{"formula": "hexagonal LaGa2", "sg": "#191", "xc": "DFT (r2SCAN)", "volume [Å³/atom]": 24, "expt.": "volume 23.79 Å³/atom (diffraction)"}
{"formula": "Sc3Si3H2", "sg": "Cmcm", "xc": "DFT (PBEsol)", "volume [Å³/atom]": 13}
{"formula": "triclinic AlSi2O4(PO4)", "sg": "#1", "xc": "DFT (r2SCAN)", "volume [Å³/atom]": 14}
{"formula": "orthorhombic SnBrCl", "sg": "#62", "xc": "r2SCAN+rVV10", "volume [Å³/atom]": 27}
{"formula": "trigonal Li4Ag2Te3", "sg": "#164", "xc": "DFT (PBEsol)", "volume [Å³/atom]": 23}
{"formula": "orthorhombic LiMgCl3", "sg": "#44", "xc": "r2SCAN+rVV10", "volume [Å³/atom]": 20}
{"formula": "ZnHf(BO3)2", "sg": "R-3", "xc": "r2SCAN+rVV10", "volume [Å³/atom]": 10}
{"formula": "trigonal LaYCF", "sg": "#164", "xc": "DFT (r2SCAN)", "volume [Å³/atom]": 19}
{"formula": "trigonal LiTb2CdPb2", "sg": "#156", "xc": "DFT (r2SCAN)", "volume [Å³/atom]": 25}
{"formula": "cubic YCo2H6", "sg": "#225", "xc": "DFT (PBEsol)", "volume [Å³/atom]": 8}
{"formula": "trigonal BaAg2S2", "sg": "#164", "xc": "r2SCAN+rVV10", "volume [Å³/atom]": 24, "expt.": "volume 23.97 Å³/atom (diffraction)"}
{"formula": "hexagonal TbAuSi", "sg": "#186", "xc": "DFT (r2SCAN)", "volume [Å³/atom]": 21}
{"formula": "GaO", "sg": "Imm2", "xc": "DFT (r2SCAN)", "volume [Å³/atom]": 15}
{"formula": "rhombohedral Li6Ca2CdO6", "sg": "#148", "xc": "DFT (r2SCAN)", "volume [Å³/atom]": 10}
{"formula": "Sr2PbB6S12", "sg": "Cc", "xc": "DFT (r2SCAN)", "volume [Å³/atom]": 22}
{"formula": "tetragonal MnCuAl2", "sg": "#123", "xc": "DFT (r2SCAN)", "volume [Å³/atom]": 13}
{"formula": "Tl2CdTe2", "sg": "Cmc21", "xc": "r2SCAN+rVV10", "volume [Å³/atom]": 35}
{"formula": "tetragonal ScBeSiAs", "sg": "#129", "xc": "DFT (r2SCAN)", "volume [Å³/atom]": 16}
{"formula": "monoclinic CsBiSe2", "sg": "#14", "xc": "r2SCAN+rVV10", "volume [Å³/atom]": 36}
{"formula": "monoclinic ZrNbS6", "sg": "#6", "xc": "r2SCAN+D4", "volume [Å³/atom]": 20}
{"formula": "cubic Ra2TiSnO6", "sg": "#225", "xc": "DFT (r2SCAN)", "volume [Å³/atom]": 14}
{"formula": "trigonal Rh2AlSi2", "sg": "#164", "xc": "DFT (r2SCAN)", "volume [Å³/atom]": 14}
{"formula": "rhombohedral Tb2Rh3In", "sg": "#166", "xc": "DFT (r2SCAN)", "volume [Å³/atom]": 19}
{"formula": "orthorhombic CaTlPbBi", "sg": "#47", "xc": "r2SCAN+rVV10", "volume [Å³/atom]": 29}